C16H24Br4N2Zn (P1): theory against experiment

### Volume
| source | value | notes |
|---|---|---|
| r²SCAN+rVV10 | 10.92 Å³/atom | calculated |
| expt. | 11.66 Å³/atom | 293 K, diffraction |